1T-tin(IV) selenide (space group P-3m1, no. 164)
functional: PBE+D3(BJ)
theoretical smallest direct gap: 0.799 eV
expt.: smallest direct gap 1.62 eV (optical measurement)

trigonal PtCuSn2 (space group P-3m1, no. 164)
functional: WC
remark: without LO-TO splitting
highest zone-center phonon: 226 cm-1